First-principles data

MgY2GeO6 (P4/mmm) was studied in B3LYP, where its computed direct band gap equals 4.959 eV. In1 N1 P1 Sc1 (#156) (+2.25% biaxial strain in (0001), no Poisson relaxation) was studied in GW (G₀W₀@PBE), where its computed direct band gap equals 1.870 eV. Within DFT-HSE06, Fe1 O3 Sb1 (#161) (+1% (0001) biaxial strain) is found to have a computed direct band gap of 3.164 eV and a maximum local spin moment of 4.122 μ_B. Cd2 S3 Zn1 (#156) was studied in DFT-PBE, where its computed direct band gap equals 1.161 eV. Within HSE03, La3 N3 O4 Ti2 (#71) (lattice fixed to that of La3Sn2N3O4) is found to have a computed direct band gap of 1.921 eV. ordered Sc0.5In0.5N (#166) was studied in DFT-PBEsol, where its computed direct band gap equals 2.303 eV. Within PBE0@PBE, WMoO6 (P21) (+0.8% biaxial strain in the (001) plane) is found to have a computed direct band gap of 3.463 eV. BN (F-43m) (-3% uniaxial strain along [111]) was studied in GW (G₀W₀@LDA), where its computed direct band gap equals 10.80 eV. In the lab, BN (hexagonal layered, P63/mmc) shows a smallest direct gap of 6.36 eV (film, 300 K, photocurrent excitation spectroscopy). Within DFT-PBEsol, Al1 Ga1 N3 Sc1 (#44) is found to have a computed direct band gap of 2.018 eV. A sheet of ScSbSe2Te was studied in DFT (LDA), where its computed direct band gap equals 0.611 eV. Within mBJ, Ce2HfO6 (P-3m1) is found to have a computed direct band gap of 1.963 eV. Within DFT-PBE, ordered Hf0.25Ti0.75O2 (#10) is found to have a computed direct band gap of 1.968 eV.